Formula	Space group	System	Method	Remark	Result	measured
trigonal ordered ZnSe0.75Te0.25	P3m1	-	Stillinger-Weber (force field)	-	bulk modulus 76 GPa	-
rhombohedral AgNiCo2	R3m	-	MACE-MPA-0 (machine-learned potential)	-	shear modulus (Hill average) 65.50 GPa; Young's modulus (Hill average) 172.1 GPa; elastic constant C11 281.5 GPa; elastic constant C12 126.2 GPa; elastic constant C13 77.28 GPa; elastic constant C33 266.1 GPa	-
orthorhombic VAg3Ca2O6	Fddd	-	PBE+U	-	lattice constant a 6.871 Å; lattice constant b 9.527 Å; lattice constant c 19.35 Å	-
ScGaN2	P-4m2	+4.5% uniaxial strain along [100]	DFT-PBE	-	mean electron effective mass 0.29 m_e	-
trigonal Zn2MgS2Se	P3m1	-	LAK	-	theoretical band gap 2.65 eV	-
cubic CoGaO3	Pm-3m	lattice fixed to that of InCoO3	DFT (LDA)	doubtful	net magnetic moment 0.34 μB/atom	-
orthorhombic ordered Sn0.5Ge0.5O2	Cmmm	under +1.5% shear between [100] and [001]	RPBE	-	theoretical smallest direct gap 0.478 eV	-
diamond cubic Si	Fd-3m	-	DFT-r2SCAN	-	Poisson's ratio (Hill average) 0.213; Vickers hardness (empirical estimate) 10.47 GPa; longitudinal speed of sound in a polycrystal 9.063 km/s; transverse speed of sound in a polycrystal 5.471 km/s; elastic Debye temperature 662.0 K	Poisson's ratio = 0.22 (298 K), microindentation hardness = 1100 kgf/mm² (293 K, as cast), longitudinal speed of sound = 9.2 km/s, transverse speed of sound = 5.344 km/s (cubic, 0 K), Debye temperature = 658 K (value at 0 K)
ZrSiC2	Cm	-1% uniaxial strain along [001]	DFT-PBE	-	lattice constant a 27.25 Å; lattice constant b 3.256 Å; lattice constant c 5.506 Å; density 4.871 g/cm³; mean distance to the nearest neighbour 1.989 Å; shortest distance from Si to its first shell of neighbours 1.801 Å	-
FeRhNi2	Pmm2	-	MACE-MPA-0 (machine-learned potential)	-	bulk modulus 206 GPa	-
LiW2O6	Fm-3m	-	PET-OMAD-S (machine-learned potential)	-	bulk modulus 230 GPa	-
rhombohedral ordered LiTa0.5Nb0.5O3	R-3	+1% uniaxial deformation along [1-100]	PW91	doubtful	hole mass (harmonic mean over directions) 1.843 m_e	-
tetragonal CuLiH2	P4/mmm	-	DFT-PBEsol	-	density of states within about 0.2 eV of the Fermi level 0.119 states/eV per atom	-
monoclinic TaNb2TiC4	P2/m	-	DFT-PBEsol	-	volume 10.7 Å³/atom	-
Ga2TeSe	P-6m2	+2.4% biaxial strain in the (0001) plane	DFT-HSE06	doubtful: the step to a band edge, which was taken from another method's bands, may not hold here	theoretical band gap 0.00 eV	GaTe0.5Se0.5 (alloy, monoclinic, C2/m): band gap = 1.8 eV (nanostructure, photoluminescence)
rhombohedral PdFe4	R-3m	-	MACE-MPA-0 (machine-learned potential)	-	lowest optical phonon at the zone centre (negative if imaginary) 142.3 cm⁻¹	-
trigonal Zn5PbS3Se3	P3m1	-	MACE-MPA-0 (machine-learned potential)	-	volume 24.2 Å³/atom	-
monoclinic SnHfGe4Si2O16	C2/m	under +4.5% shear between [001] and [010]	mBJ	-	theoretical smallest direct gap 3.900 eV	-
WPt3	I4/mmm	-1.5% biaxial strain in the (001) plane	DFT-PBE	-	strain normal to the (001) plane 1.764 %	-
orthorhombic Co2RuSi6	Immm	P = 10 GPa	DFT-r2SCAN	-	volume 12.7 Å³/atom	-
delafossite TaCuN2	-	-	DFT-PBE	-	volume 12.6 Å³/atom	volume = 12.38 Å³/atom (293 K, diffraction)
trigonal Ga2NP	P3m1	-	vdW-DF	-	lowest optical phonon at the zone centre (negative if imaginary) 97.01 cm⁻¹	-
cubic ZnNi3	Pm-3m	-	DFT-PBEsol	-	lowest optical phonon at the zone centre (negative if imaginary) 186.7 cm⁻¹	-
W3ZrSe8	Pmm2	+1% uniaxial strain along [001]	GFN1-xTB (tight binding)	-	volume 20.1 Å³/atom	-